DFT results

[DFT-r2SCAN] Cs2Li2ThO4 [C2/m] (remark: without LO-TO splitting): highest Γ-point phonon frequency = 560 cm^-1
[DFT-PBEsol] ordered Cd0.2Hg0.4Zn0.4S [I-4m2], on the lattice of CdHg2Zn2Se5 (remark: without LO-TO splitting): highest Γ-point phonon frequency = 253 cm^-1
[r²SCAN+D3(BJ)] ordered SbSeBr0.25Cl0.75 [P3m1], -2.4% uniaxial strain along [1-100] (remark: without LO-TO splitting): highest Γ-point phonon frequency = 228 cm^-1
[DFT-r2SCAN] ordered Al0.5Ga0.5Co [Fm-3m] (remark: without LO-TO splitting): highest Γ-point phonon frequency = 347 cm^-1
[rVV10] Nb4C2SeSTe2 [Cm], +1.5% biaxial strain in the (100) plane (remark: without LO-TO splitting): highest Γ-point phonon frequency = 539 cm^-1
[DFT-PBEsol] VCo [Pm-3m] (remark: without LO-TO splitting): highest Γ-point phonon frequency = 204 cm^-1
[rVV10] h-boron nitride (remark: doubtful: differences from other cells or methods may come from unequal k-meshes, smearings or other settings; without LO-TO splitting): highest Γ-point phonon frequency = 1325 cm^-1 [lab value: highest zone-centre phonon = 1365 cm⁻¹ (hexagonal layered (h-BN), powder, Raman spectroscopy)]
[DFT-PBEsol] B8 baria (remark: without LO-TO splitting): highest Γ-point phonon frequency = 427 cm^-1 [lab value: BaO (Fm-3m): highest zone-centre phonon = 146 cm⁻¹ (infrared TO mode)]
[DFT-r2SCAN] caesium silver indium chloride double perovskite [Fm-3m] (remark: without LO-TO splitting): highest Γ-point phonon frequency = 282 cm^-1 [lab value: highest zone-centre phonon = 298 cm⁻¹ (powder, Raman spectroscopy)]
[DFT-PBEsol] Hf2GaC [R-3m] (remark: without LO-TO splitting): highest Γ-point phonon frequency = 606 cm^-1
[DFT-PBEsol] InAl2AsP2 [P3m1] (remark: without LO-TO splitting): highest Γ-point phonon frequency = 428 cm^-1
[DFT-HSE06] magnesium metasilicate (MgSiO3) [Ibam], +2.25% shear strain between [001] and [010] (remark: without LO-TO splitting): highest Γ-point phonon frequency = 1127 cm^-1 [lab value: unstrained MgSiO3 (R-3): highest zone-centre phonon = 802 cm⁻¹ (powder, 293 K, Raman spectroscopy)]
[DFT-HSE06] ordered Sr2Zn0.5Mg0.5 [P4/mmm] (remark: without LO-TO splitting): highest Γ-point phonon frequency = 165 cm^-1
[HISS] RhPt [I41/amd] (remark: without LO-TO splitting): highest Γ-point phonon frequency = 226 cm^-1
[DFT-PBEsol] MgCdZn2S4 [I-42m], -1.5% uniaxial strain along [110] (remark: without LO-TO splitting): highest Γ-point phonon frequency = 373 cm^-1
[PET-OMAD-S (machine-learned potential)] ordered Sn0.3Si0.7 [I-4m2], at 1.5 GPa (remark: without LO-TO splitting): highest Γ-point phonon frequency = 477 cm^-1
[DFT-r2SCAN] ordered Ga0.5Al0.5P [R3m], +1.5% biaxial strain in the (0001) plane, other dimensions held (remark: without LO-TO splitting): highest Γ-point phonon frequency = 425 cm^-1
[MACE-MPA-0 (machine-learned potential)] Zn4HgTe5 [R3m] (remark: without LO-TO splitting): highest Γ-point phonon frequency = 178 cm^-1
[SevenNet-0 (machine-learned potential)] ordered K0.5Na0.5AlSi [P4mm] (remark: without LO-TO splitting): highest Γ-point phonon frequency = 306 cm^-1
[DFT-HSE06] NbAgCo3Ni [R3m] (remark: doubtful: the cells may be in different spin or electronic states, so their differences needn't come from the stated change; without LO-TO splitting): highest Γ-point phonon frequency = 354 cm^-1
[rev-vdW-DF2] Sr2Ca2Bi2S [I4/mmm] (remark: without LO-TO splitting): highest Γ-point phonon frequency = 394 cm^-1
[DFT-PBEsol] Ba2Mg2As2O [I4/mmm] (remark: without LO-TO splitting): highest Γ-point phonon frequency = 384 cm^-1
[DFT-PBEsol] tungsten silicide (WSi2) [P6422], on the lattice of MnSi2 (remark: without LO-TO splitting): highest Γ-point phonon frequency = 521 cm^-1 [lab value: WSi2 (I4/mmm): highest zone-centre phonon = 450 cm⁻¹ (film, Raman scattering)]
[DFT-HSE06] GdSnO [P4/nmm] (remark: without LO-TO splitting): highest Γ-point phonon frequency = 490 cm^-1
[DFT-PBEsol] ordered BeCd2Se0.5Te2.5 [P3m1] (remark: without LO-TO splitting): highest Γ-point phonon frequency = 513 cm^-1
[DFT-r2SCAN] FrRb2TaO4 [I-42m], on the lattice of FrK2TaO4 (remark: without LO-TO splitting): highest Γ-point phonon frequency = 854 cm^-1
[DFT-r2SCAN] scandium sesquioxide (Sc2O3) [R-3], on the lattice of In2O3 (remark: without LO-TO splitting): highest Γ-point phonon frequency = 578 cm^-1 [lab value: unstrained Sc2O3 (Ia-3): highest zone-centre phonon = 669 cm⁻¹ (powder, Raman)]
[PET-OMAD-S (machine-learned potential)] ScInN2 [P4/nmm] (remark: without LO-TO splitting): highest Γ-point phonon frequency = 582 cm^-1
[SevenNet-l3i5+D3(BJ) (machine-learned potential)] LaHBrI [R3m], at 0.5 GPa (remark: without LO-TO splitting): highest Γ-point phonon frequency = 1011 cm^-1
[DFT-r2SCAN] In4GaP2Sb3 [R3m] (remark: without LO-TO splitting): highest Γ-point phonon frequency = 311 cm^-1
[DFT-r2SCAN] YSc2AlN4 [R-3m], at 3 GPa (remark: without LO-TO splitting): highest Γ-point phonon frequency = 696 cm^-1
[DFT-PBEsol] Mo2Si3C5 [R3m] (remark: without LO-TO splitting): highest Γ-point phonon frequency = 828 cm^-1